In the lab, unstrained AlP (zincblende, F-43m) shows a smallest direct gap of 3.62 eV (300 K, excitonic gap, photoluminescence). When wurtzite AlP ((0001)-plane biaxial strain: +2%, cell clamped out of plane) is calculated with r2SCAN meta-GGA, the theoretical direct band gap is 2.607 eV. We ran DFT (PBEsol) on the indium aluminum nitride InAl5N6 (Cm) and found that its theoretical direct band gap is 2.452 eV. When Sc2AlGa3N6 (P2/m) (on the lattice of Sc2AlIn3N6) is calculated with DFT (PBEsol) (remark: doubtful: a control may not isolate what it is meant to, or may not be quite as described), the theoretical direct band gap is 0.684 eV. When Na2TaNbO6 (Pmm2) is calculated with HSE06@PBE, the theoretical direct band gap is 4.047 eV. When Pb2HfSnO6 (I4mm) is calculated with DFT-LDA, the theoretical direct band gap is 2.639 eV. When ordered Sc0.5In0.5N (C2/m) (biaxial ε∥ = +3%, (001) plane) is calculated with DFT (PBEsol), the theoretical direct band gap is 1.015 eV. We ran HSE06@PBE on Ga4Te2SeS (P3m1) and found that its theoretical direct band gap is 0.530 eV. We ran PBE0@PBE on the gallium aluminum phosphide Ga5AlP6 (Cm) (biaxial ε∥ = -1%, (001) plane) and found that its theoretical direct band gap is 3.303 eV. When the cadmium scandium telluride CdSc2Te4 (I-4) is calculated with PBE0, the theoretical direct band gap is 3.299 eV. Experiment gives Mg0.2Zn0.8O (alloy, Fm-3m) a smallest direct gap of 4.73 eV (film, abstract says band gap). When ordered Mg0.2Zn0.8O (C2/m) (+2.25% axial strain along [001] at fixed cross-section) is calculated with HSE06@PBE, the theoretical direct band gap is 3.454 eV. As measured, unstrained Al2O3 (α, R-3c) has a band gap of 8.8 eV (300 K). When Al2O3 (R-3) (+4.5% shear strain between [1-100] and [0001]) is calculated with GW (G0W0 from PBE), the theoretical direct band gap is 8.456 eV. We ran HSE06 hybrid DFT on a sheet of Bi2Te3 and found that its theoretical direct band gap is 1.827 eV. We ran HSE06 hybrid DFT on Sn2PtS4Se2 (P3m1) and found that its theoretical direct band gap is 1.885 eV. We ran DFT (PBE) on a sheet of Hf2Sn2TeS3Se4 (remark: doubtful: the gap is so narrow that the bands may be crossed or inverted) and found that its theoretical direct band gap is 0.169 eV. We ran DFT-LDA on Hf4SO7 (P1) (-1% uniaxial strain along [010]) and found that its theoretical direct band gap is 3.293 eV. When SnSi2O6 (C222) (under an applied pressure of 5 GPa) is calculated with PBE+D3(BJ), the theoretical direct band gap is 3.352 eV. When In3GaTeSe3 (Pm) (-0.75% biaxial strain in the (001) plane) is calculated with PBE0@PBE, the theoretical direct band gap is 1.696 eV. In experiments on BaTiO3 (P4mm), the smallest direct gap is 3.05 eV (298 K, optical absorption). When the barium titanium oxide BaTiO3 (P63/mmc) is calculated with HSE03, the theoretical direct band gap is 2.846 eV. When PbHg2SeTe2 (Imm2) is calculated with HSE06 hybrid DFT, the theoretical direct band gap is 0.857 eV. When the scandium bismuth aluminum oxide Sc2BiAlO6 (R3) (uniaxial [0001] strain of +2%) is calculated with r2SCAN meta-GGA, the theoretical direct band gap is 3.038 eV. When the yttrium aluminum nitride YAl5N6 (P-3m1) is calculated with PBE0@PBE, the theoretical direct band gap is 3.205 eV. We ran B3PW91 on K2Te (Fm-3m) (+6.75% shear strain between [001] and [110]) and found that its theoretical direct band gap is 3.600 eV. We ran HSE06@PBE on HfSiC2 (R3m) (at 9 GPa) and found that its theoretical direct band gap is 2.079 eV. In the lab, GaAs (F-43m) shows a band gap of 1.4 eV (zincblende). We ran HSE06 hybrid DFT on zinc-blende GaAs (F-43m) and found that its theoretical direct band gap is 1.014 eV. We ran HSE03 on ordered AlAs0.5Sb0.5 (R3m) and found that its theoretical direct band gap is 0.907 eV. When Zr0.5Ti0.5O2 (alloy, Pbcn) is measured, the band gap is 3.65 eV (diffuse reflectance at room temperature). We ran PBE0 on ordered Zr0.5Ti0.5O2 (I-4m2) and found that its theoretical direct band gap is 4.738 eV. When γ-Y2Si2O7 (P21/c) is calculated with HSE06@PBE, the theoretical direct band gap is 6.881 eV. In the lab, MgO (magnesia, Fm-3m) shows a band gap of 7.8 eV. We ran DFT (PBE) on the magnesium oxide MgO (R-3m) and found that its theoretical direct band gap is 3.910 eV. When the tin cadmium sulfide SnCdS2 (P-6m2) (lattice fixed to that of SnHgS2) is calculated with rev-vdW-DF2, the theoretical direct band gap is 0.443 eV. When W2S3Se (P3m1) is calculated with GFN1-xTB (tight binding), the theoretical direct band gap is 1.701 eV. When NaCuO (I4/mmm) is calculated with PBE0, the theoretical direct band gap is 3.566 eV. We ran HSE06@PBE on the potassium bismuth zirconium oxide KBiZr2O6 (Pmm2) (under an applied pressure of 7.5 GPa) and found that its theoretical direct band gap is 5.332 eV.